Compound, Space group, System, Theory, Remark, Result, experimental value
C4F6, R-3m, at p = 1.5 GPa, HSE06+D3, doubtful, conduction-band effective mass 5.34 mₑ, -
Pt2Cu3Ga2, R3m, +1.5% uniaxial strain along [0001], WC, -, "near-Fermi-level density of states (DOS, window half-width ≈ 0.2 eV) 0.406 states/eV per atom", -
GaNbPt6, P4/mmm, -, MS2, -, formation energy per atom -0.6 eV per atom, -
cubic germanium telluride, Fm-3m, -, PET-OMat-S (machine-learned potential), -, atomic volume 27 A^3/atom, volume = 26.81 Å³/atom (diffraction)
Al2As3In4Sb3, P-4m2, same cell size and shape as In4Ga2Sb3As3, r2SCAN meta-GGA, -, computed smallest valence-to-conduction band gap at the same k-point 0.217 eV, -
La3Si4Sn2, C2/m, same cell size and shape as La3Ga4Sn2, WC, -, "near-Fermi-level density of states (DOS, window half-width ≈ 0.2 eV) 0.572 states/eV per atom", -
Cd3In, Pm-3m, +2.4% (001) biaxial strain, r2SCAN meta-GGA, without LO-TO splitting, maximum zone-center phonon frequency (no LO-TO splitting) 112 1/cm, -
AuBiCd2Sn, P3m1, -, r2SCAN meta-GGA, -, "near-Fermi-level density of states (DOS, window half-width ≈ 0.2 eV) 0.424 states/eV per atom", -
AgCs2F6Sc, Fm-3m, -, DFT (PBEsol), -, atomic volume 18 A^3/atom, -
Mn5V3, Cmmm, -, r2SCAN meta-GGA, doubtful, "near-Fermi-level density of states (DOS, window half-width ≈ 0.2 eV) 0.249 states/eV per atom; DOS spin polarization near EF 70.83 %; maximum spin magnetic moment on a single atom 3.662 μ_B", -
O5Ti4, I4/m, +2% (001) biaxial strain, GFN1-xTB (tight binding), -, atomic volume 10 A^3/atom, -
FeGe2MnY, I-4m2, +0.75% (001) biaxial strain, DFT (PBEsol), -, out-of-plane strain normal to (001) -0.783 %, -
BiPd5Zn, P4/mmm, +1% (001) biaxial strain, DFT (PBEsol), doubtful, "near-Fermi-level density of states (DOS, window half-width ≈ 0.2 eV) 0.564 states/eV per atom", -
AuPd2Te6, P-31m, "under biaxial strain of +2.4% in the (0001) plane, other dimensions fixed", HSE06 hybrid DFT, -, "near-Fermi-level density of states (DOS, window half-width ≈ 0.2 eV) 0.470 states/eV per atom", -
Mg4O5Sr, C2/m, -, MACE-MPA-0 (machine-learned potential), -, frequency of the lowest Γ-point optical mode (negative values denote imaginary frequencies) 147.2 1/cm, -
In4GeBi2Te, I-42m, -, DFT-LDA, -, formation energy per atom 0.0 eV per atom, -
B2CaS4, I4/m, -, DFT (PBEsol), -, hole effective mass (harmonic mean over directions) 0.953 mₑ, -
Br3CoH4N, P63, -, DFT (PBEsol), -, atomic volume 16 A^3/atom, -
Ba4CdO5, I4/m, -, MACE-MPA-0 (machine-learned potential), -, formation energy per atom -2.3 eV per atom, -
Al2S2Se, I41md, -, LC-ωPBE, -, computed bandgap energy 8.7 eV, -
ZnCdHg4Se2Te4, C2, -, HSE06 hybrid DFT, -, conduction-band effective mass 0.31 mₑ, -
ZnNi5, P-62m, -, PET-OMat-S (machine-learned potential), -, θD^el 418.7 K, -
Pt2In, P63/mmc, at 5 GPa, HSE06 hybrid DFT, -, computed bandgap energy 0.0 eV, -
CaPt2GaSi, P4/nmm, -, MACE-MPA-0 (machine-learned potential), -, atomic volume 18 A^3/atom, -
BaSiP2O8, C2/m, -, mTASK, -, computed smallest valence-to-conduction band gap at the same k-point 9.075 eV, -
AlGaIn5P7, R3m, +1.2% (0001) biaxial strain, r2SCAN meta-GGA, -, atomic volume 25 A^3/atom, -
manganese(II) fluoride, I4/mmm, -, TM, -, maximum spin magnetic moment on a single atom 4.585 μ_B, "MnF2 (P42/mnm): ordered moment = 5.12 μB (for Mn, neutron powder diffraction)"
ScZr5Co6, Immm, spins ferromagnetic, DFT (PBEsol), -, "near-Fermi-level density of states (DOS, window half-width ≈ 0.4 eV) 0.997 states/eV per atom; DOS spin polarization near EF -2.06 %; maximum spin magnetic moment on a single atom 0.456 μ_B", -
Re2S4Se2Ti, P3m1, same cell size and shape as NbRe2S4Se2, r²SCAN+D3(BJ), -, computed bandgap energy 0.0 eV, -
CdCu2GeSe2Te2, Fmm2, -, BEEF-vdW, -, "near-Fermi-level density of states (DOS, window half-width ≈ 0.2 eV) 0.087 states/eV per atom", -
CdPb4Te5, I4/mmm, +2% (001) biaxial strain, r2SCAN meta-GGA, -, atomic volume 35 A^3/atom, -
MnZnF4, P-1, -, r2SCAN meta-GGA, not the ground state, atomic volume 12 A^3/atom, -